Compound & Space group & System & Method & Result & lab value \\
\hline
AlVC2 & P63mc & - & DFT (PBEsol) & lattice constant a 3.292 Å; lattice constant c 9.822 Å & - \\
tetragonal scandium tantalate & I4_1md, no. 109 & - & DFT (PBE) & lattice constant a 6.795 Å; lattice constant c 6.327 Å & - \\
monoclinic C6PbSi5 & Cm, no. 8 & gallium dopant on a silicon site (Ga_Si) (site 3 of 5), 1 out of 10 & DFT (PBEsol) & lattice constant a 16.76 Å; lattice constant b 3.171 Å; lattice constant c 5.561 Å; mean distance from the doped site to its 4 nearest neighbours 2.032 Å; change in volume per atom 1.252 % & - \\
kesterite copper zinc silicon selenide & - & gallium dopant on a silicon site (Ga_Si), 1 out of 4 & DFT (PBEsol) & lattice constant a 5.514 Å; lattice constant c 11.02 Å; mean distance from the doped site to its 4 nearest neighbours 2.413 Å; change in volume per atom 0.601 % & - \\
monoclinic Pb3Se2Te & C2/m, no. 12 & arsenic dopant on a selenium site (As_Se) (site 2 of 2), 12.5% As substitution & DFT (LDA) & lattice constant a 18.96 Å; lattice constant b 4.309 Å; lattice constant c 8.707 Å; mean distance from the doped site to its 6 nearest neighbours 2.948 Å; change in volume per atom -1.002 % & - \\
zinc silicate phase II & - & gold dopant on a zinc site (Au_Zn), 1 out of 8 & DFT (PBE) & lattice constant a 7.232 Å; lattice constant c 6.472 Å; mean distance from the doped site to its 4 nearest neighbours 2.253 Å; change in volume per atom 2.269 % & - \\
HfCoNiSi2 & I-4m2 & - & DFT (PBE) & lattice constant a 3.733 Å; lattice constant c 9.702 Å; density 8.654 g/cm³; mean distance to the nearest neighbour 2.382 Å; shortest distance between two atoms 2.257 Å & - \\
antifluorite potassium oxide & Fm-3m, no. 225 & - & DFT (r2SCAN) & lattice constant a 6.364 Å & a = 6.41 Å (C1) \\
trigonal N4TaTi2W & P3m1, no. 156 & oxygen dopant on a nitrogen site (O_N) (site 8 of 8), 4.17% O substitution & DFT (PBEsol) & lattice constant a 2.874 Å; lattice constant c 22.19 Å; mean distance from the doped site to its 6 nearest neighbours 2.218 Å; change in volume per atom -0.049 % & - \\
tetragonal AuHf2 & I4/mmm, no. 139 & - & DFT (PBEsol) & lattice constant a 3.206 Å; lattice constant c 11.52 Å; density 15.54 g/cm³; mean distance to the nearest neighbour 2.935 Å; shortest distance between two atoms 2.935 Å & a = 3.231, c = 11.606 Å (X-ray powder diffraction) \\
RhCo3Si4 & R3 & Ga substituting for Si (next to 6 Co, 1 Rh and 6 Si), 1 in 16 & DFT (PBE) & lattice constant a 6.377 Å; lattice constant c 7.913 Å; mean distance from the doped site to its 13 nearest neighbours 2.641 Å; change in volume per atom 0.846 % & - \\
orthorhombic Ge3O8Zr & Immm, no. 71 & bismuth dopant on a germanium site (Bi_Ge) (site 2 of 2), 1 out of 6 & DFT (r2SCAN) & lattice constant a 6.169 Å; lattice constant b 6.496 Å; lattice constant c 6.576 Å; mean distance from the doped site to its 6 nearest neighbours 2.156 Å; change in volume per atom 6.728 % & - \\
tetragonal BLaNNi & P4/nmm, no. 129 & - & DFT (LDA) & lattice constant a 3.700 Å; lattice constant c 7.231 Å & a = 3.72 Å (tetragonal) \\
trigonal AlIn3N4 & P3m1, no. 156 & germanium dopant on an indium site (Ge_In) (site 1 of 3), 1 out of 12 & DFT (PBEsol) & lattice constant a 3.409 Å; lattice constant c 11.13 Å; mean distance from the doped site to its 4 nearest neighbours 1.911 Å; change in volume per atom -1.464 % & - \\
trigonal MoN2W & P3m1, no. 156 & - & DFT (PBEsol) & lattice constant a 2.833 Å; lattice constant c 11.39 Å & - \\
MgCu2 & R-3m & under -1.5% of biaxial strain in the (111) plane & DFT (PBEsol) & lattice constant a 4.835 Å; lattice constant c 12.16 Å & - \\